Calculated properties

| formula | space group | case | functional | remark | result | experiment |
|---|---|---|---|---|---|---|
| stannite Cu2ZnGeSe4 | I-42m | -2.4% uniaxial strain along [100] | PBEsol | without LO-TO splitting | highest-frequency Γ mode without LO–TO splitting 263 cm^-1 | - |
| ordered Mg0.5Hg0.5Se | Pmn21 | - | LDA+SOC | - | E_f -0.7 eV atom⁻¹ | - |
| intermetallic Hf4RhIn | P4/mmm | +2.4% biaxial strain in the (001) plane, other dimensions held | PET-OMAD-S (machine-learned potential) | without LO-TO splitting | highest-frequency Γ mode without LO–TO splitting 152 cm^-1 | - |
| La2Ag2O5 (lanthanum silver oxide) | C2/m | -1.5% biaxial strain in the (100) plane | r²SCAN+D4 | - | computed bandgap energy 0.0 eV | - |
| Ba2AgAs | Fm-3m | - | MS2 | - | computed lowest direct bandgap 0.555 eV | - |
| Sc3AlO (scandium aluminum oxide) | P63/mmc | - | r²SCAN+rVV10 | - | atomic volume 17 Å^3/atom | - |
| Pb2ZnSe3 | Cc | - | HSE06 | - | E_f -0.6 eV atom⁻¹ | - |
| Mg4AsSe2Cl | I4/mmm | - | WC | - | hole conductivity effective mass (directional harmonic mean) 0.530 m₀ | - |
| NbMoN (niobium molybdenum nitride) | P31m | - | WC | - | D(E) averaged from about 0.2 eV below to about 0.2 eV above E_F 0.636 states/eV per atom | - |
| intermetallic MgPt6Pd | Fm-3m | - | LDA | - | Hill shear modulus 83.31 GPa; VRH Young's modulus 225.9 GPa; elastic stiffness coefficient c11 337.7 GPa; elastic stiffness coefficient c12 222.4 GPa; elastic stiffness coefficient c44 106.6 GPa; VRH Poisson's ratio 0.356 | - |
| intermetallic Ba2NiLi | R3m | - | PBEsol | - | atomic volume 34 Å^3/atom | - |
| intermetallic Ni2InSn | P4/mmm | - | r2SCAN | - | D(E) averaged from about 0.4 eV below to about 0.4 eV above E_F 0.341 states/eV per atom | - |
| BiNi2PO7 | Cm | on the lattice of Ni2VPO7 | r²SCAN+rVV10 | - | maximum atom-resolved spin moment 1.674 μB | - |
| VRh2Ga | Fm-3m | - | LDA | - | E_f -0.5 eV atom⁻¹ | - |
| Li4SrSb2 (lithium strontium antimonide) | R-3m | - | PBEsol | - | static relative permittivity 17 | - |
| Li2SrGeS2Se2 | C2 | - | PBEsol | - | atomic volume 22 Å^3/atom | - |
| Ba3Se2Te | P-3m1 | on the lattice of Pb3Se2Te | B3LYP+SOC | - | computed bandgap energy 2.0 eV | - |
| Ti4C2SiSn | P-6m2 | - | WC | - | D(E) averaged from about 0.2 eV below to about 0.2 eV above E_F 0.413 states/eV per atom | - |
| intermetallic TiRuAl2 | F-43m | at 8 GPa | B1WC | - | computed lowest direct bandgap 1.268 eV | - |
| antifluorite Mg2C | - | -1.5% biaxial strain in the (001) plane | vdW-DF-cx | - | lowest zone-centre optic mode frequency (negative when imaginary) 360.7 cm^-1 | - |
| intermetallic TiTaRu4Al2 | P4/mmm | - | PET-OMAD-S (machine-learned potential) | - | lowest zone-centre optic mode frequency (negative when imaginary) 142.8 cm^-1 | - |
| Rb2Na2SeTe | P4mm | - | r2SCAN | - | atomic volume 34 Å^3/atom | - |
| fluorite-type YH2 | - | - | vdW-DF-C09 | - | E_f -0.9 eV atom⁻¹ | formation enthalpy = -54 kcal/mol (298.15 K) |
| Ga5P2Sb3 | I-4m2 | on the lattice of Al5P2Sb3 | r²SCAN+D4 | - | computed lowest direct bandgap 0.364 eV | GaP0.40Sb0.60 (alloy, zinc blende, F-43m): band gap = 1.04 eV (film, 300 K, spectroscopic ellipsometry) |